Simulation summary

[DFT-r2SCAN] CdAlInS2Te2 [C2]: harmonic average of the effective mass of holes over crystal directions = 0.399 mₑ
[r2SCAN+D4] RbMg₄Sb₃ [#123], +1% [001] uniaxial strain: harmonic average of the effective mass of holes over crystal directions = 0.561 mₑ, strain energy Es = 0.321 meV/atom, uniaxial normal stress (compression negative) = 0.331 GPa
[HISS] C₈H₈OS₂ [#2]: harmonic average of the effective mass of holes over crystal directions = 4.209 mₑ
[DFT-r2SCAN] MgZn₅Se₂Te₄ [#156], (0001) plane strained biaxially by -1.2%: harmonic average of the effective mass of holes over crystal directions = 0.350 mₑ, strain energy Es = 2.469 meV/atom, average in-plane stress (tensile positive) = -1.210 GPa
[DFT-r2SCAN] Cd4HgS2Te3 [Cm]: harmonic average of the effective mass of holes over crystal directions = 0.192 mₑ
[DFT (LDA)] RbBrCl2 [R-3m], +2% biaxial strain in the (0001) plane, other dimensions held (remark: doubtful): harmonic average of the effective mass of holes over crystal directions = 2.358 mₑ
[DFT-PBEsol] InAl5Sb6 [Pm], +0.5% biaxial strain in the (001) plane: harmonic average of the effective mass of holes over crystal directions = 0.159 mₑ, strain energy Es = 0.551 meV/atom, average in-plane stress (tensile positive) = 0.566 GPa
[DFT-PBEsol] alpha-UH₂O₄, +3% (100) biaxial strain, out-of-plane dimension fixed: harmonic average of the effective mass of holes over crystal directions = 1.926 mₑ, strain energy Es = 6.854 meV/atom, average in-plane stress (tensile positive) = 3.087 GPa
[r2SCAN+D4] C8H9BrN2O3 [P-1] (remark: doubtful): harmonic average of the effective mass of holes over crystal directions = 5.032 mₑ
[rVV10] CBr₂Se₄ [#33], +0.75% [010] uniaxial strain (remark: doubtful: it relaxed to a cell whose proportions differ from the given one's by over 8%): harmonic average of the effective mass of holes over crystal directions = 3.048 mₑ, strain energy Es = 0.066 meV/atom, uniaxial normal stress (compression negative) = 0.097 GPa
[DFT-PBEsol] BaAlGeH [#156], +0.5% [0001] uniaxial strain: harmonic average of the effective mass of holes over crystal directions = 0.595 mₑ, strain energy Es = 0.045 meV/atom, uniaxial normal stress (compression negative) = 0.264 GPa
[DFT-PBEsol] ordered LiSn₀.₅Ge₀.₅S₂ [#8], -1.5% (100) biaxial strain, out-of-plane dimension fixed: harmonic average of the effective mass of holes over crystal directions = 0.720 mₑ, strain energy Es = 3.521 meV/atom, average in-plane stress (tensile positive) = -1.730 GPa
[DFT-r2SCAN] CaMnF₆ [#12]: harmonic average of the effective mass of holes over crystal directions = 5.697 mₑ, largest local magnetic moment (spin contribution) = 2.766 μB, energy relative to the R3̄ phase = 5.55 meV/atom
[DFT-PBEsol] HgHfN2 [P3m1]: harmonic average of the effective mass of holes over crystal directions = 0.216 mₑ
[DFT-PBEsol] K₂CuCl₃ [#139]: harmonic average of the effective mass of holes over crystal directions = 2.485 mₑ
[MS2] orthorhombic GeS [#62], [100], [010] shear strain component = +5.4%: harmonic average of the effective mass of holes over crystal directions = 0.993 mₑ [experiment: unstrained GeS (orthorhombic layered, Pnma): hole mass = 1.59 m_e (along b, 77 K, ARPES)]
[rVV10] C9H8BrNO2 [P-1], at 2 GPa: harmonic average of the effective mass of holes over crystal directions = 1.059 mₑ
[rev-vdW-DF2] C₇H₈Cl₂O₄ [#5] (remark: doubtful): harmonic average of the effective mass of holes over crystal directions = 8.110 mₑ
[DFT-PBEsol] ZrMoWO₈ [#8], +1.5% [010] uniaxial strain (remark: doubtful): harmonic average of the effective mass of holes over crystal directions = 1.938 mₑ
[N12] C₇H₅NO₅ [#2], (001) plane strained biaxially by -0.75%: harmonic average of the effective mass of holes over crystal directions = 3.065 mₑ
[DFT-PBEsol] ordered RbTe₀.₇₅Se₀.₂₅ [#6], +3% (001) biaxial strain, out-of-plane dimension fixed: harmonic average of the effective mass of holes over crystal directions = 0.631 mₑ, strain energy Es = 6.246 meV/atom, average in-plane stress (tensile positive) = 0.842 GPa
[rVV10] Hf₃Fe₄Sn [#166] (remark: doubtful: the gap is so narrow that the bands may be inverted): harmonic average of the effective mass of holes over crystal directions = 0.243 mₑ
[DFT-r2SCAN] ordered ZnAl₁.₅Ga₀.₅Te₄ [#5]: harmonic average of the effective mass of holes over crystal directions = 0.321 mₑ
[optPBE-vdW] Na2PtS2 [Immm]: harmonic average of the effective mass of holes over crystal directions = 1.219 mₑ
[TASK] LaY₄LuO₉ [#8] (remark: doubtful): harmonic average of the effective mass of holes over crystal directions = 3.720 mₑ
[DFT-HSE06] SiO₂ [#1], +2% strain along the [100] axis, no transverse cell relaxation (remark: doubtful): harmonic average of the effective mass of holes over crystal directions = 4.396 mₑ
[SCAN] Mg2P2O7 [P21/c], on the lattice of Fe2P2O7: harmonic average of the effective mass of holes over crystal directions = 3.171 mₑ
[DFT-r2SCAN] scheelite-type YVO₄ [#88], (100) plane strained biaxially by +2.4%: harmonic average of the effective mass of holes over crystal directions = 2.189 mₑ, strain energy Es = 8.694 meV/atom, average in-plane stress (tensile positive) = 4.943 GPa
[DFT-PBEsol] CsRbNiC₂ [#187] (remark: doubtful): harmonic average of the effective mass of holes over crystal directions = 0.380 mₑ
[r2SCAN+D3(BJ)] Zr2SnS6 [P-3m1], -1.2% biaxial strain in the (0001) plane: harmonic average of the effective mass of holes over crystal directions = 0.862 mₑ, strain energy Es = 3.650 meV/atom, average in-plane stress (tensile positive) = -2.108 GPa
[MS1] CdTe₂O₅ [#15] (remark: doubtful): harmonic average of the effective mass of holes over crystal directions = 3.384 mₑ
[r2SCAN+rVV10] Pb4GeS2Se3 [R-3m] (remark: doubtful): harmonic average of the effective mass of holes over crystal directions = 0.113 mₑ